Mg3SeS2 (Cc) by Boltzmann equation in r2SCAN+rVV10 → κL anisotropy (max/min) at 300 K from the r²SCAN phonon BTE 1.21, smallest eigenvalue of the κL tensor at 300 K (r2SCAN-BTE) 11.58 W m⁻¹ K⁻¹, ⟨Γ/ω⟩ (phonon BTE, r2SCAN, 300 K) 0.70 %, r²SCAN+rVV10 κl,avg at T = 300 K 12.82 W m⁻¹ K⁻¹
Ti₅Al₂CN₂ (R3m, rhombohedral), (011̄8) facet by DFT (r2SCAN) → surface energy σ 2.16 J/m2
Ba2TiOF6 (C2/m), (201) surface by r2SCAN+U+rVV10 → surface energy σ 0.46 J/m2
β-InSe (P6₃/mmc, hexagonal) by r2SCAN+rVV10 → V/N 29.6 Å³/atom
Sc5Sn3 (P63/mcm), element: Sc by a learned potential, harmonic, on a structure that the potential relaxed and DFT didn't → lowest Γ-point optical phonon frequency from a machine-learned potential (negative if imaginary) 58 cm⁻¹, highest zone-centre mode wavenumber from an ML force field neglecting LO/TO splitting 300 cm⁻¹, minimum phonon frequency over cell-doubling q-points with a machine-learned interatomic potential (negative values denote imaginary frequencies) 57 cm⁻¹, largest imaginary phonon frequency from a machine-learning potential (given as negative, 0 if none) 0 cm⁻¹, upper limit of the phonon spectrum predicted by an ML potential 300 cm⁻¹, average phonon frequency from a machine-learning interatomic potential 163 cm⁻¹
ZrSnO3 (R-3) by AMSET without the carriers' screening of phonons (r2SCAN's bands fitted to HSE06's, with spin-orbit coupling) → Fröhlich scattering fraction for holes in the impurity-free crystal at 600 K 98 %, AMSET peak σS² along the most favorable axis divided by σS² along the least favorable axis at equal p-type doping and 600 K 1.6, AMSET best-axis power factor S²σ at optimal hole doping at 600 K 2.3 μW/(cm K²), p-type conductivity at p = 10¹⁹ cm⁻³ and 600 K (AMSET) 18 S/cm, μp from AMSET at 600 K and 10¹⁹ holes/cm³ 11 cm2/V·s
CdP₂ (P3̄m1, trigonal) by r2SCAN+D4 → V/N 21.7 Å³/atom [measured: CdP2 (Pna21): volume 23.07 Å³/atom (diffraction)]
MgZn4Te5 (P3m1), (11-21) surface by r2SCAN+rVV10 → surface energy σ 0.45 J/m2
Sr₂YAg₅S₆ (C2/m, monoclinic) by DFT (r2SCAN) → density ρ 5.34 g/cm³, decomposition energy (negative if stable) -4 meV atom⁻¹, E_coh per atom 4.06 eV/atom
CaCuAs (P6₃/mmc, hexagonal) by AMSET without the carriers' screening of phonons (r2SCAN's bands fitted to HSE06's, with spin-orbit coupling) → Fröhlich scattering fraction for holes in the impurity-free crystal at 600 K 98 %, AMSET peak σS² along the most favorable axis divided by σS² along the least favorable axis at equal p-type doping and 600 K 6.8, AMSET best-axis power factor S²σ at optimal hole doping at 600 K 25.6 μW/(cm K²), p-type conductivity at p = 10¹⁹ cm⁻³ and 600 K (AMSET) 162 S/cm, μp from AMSET at 600 K and 10¹⁹ holes/cm³ 101 cm2/V·s
cubic perovskite SrFeO₃ (Pm3̄m, cubic) by DFT (r2SCAN) → shear modulus μ 105 GPa, elastic modulus 256 GPa
Mo₄Ru (R3̄m, rhombohedral), (112̄6) facet by DFT (r2SCAN) → surface energy σ 3.02 J/m2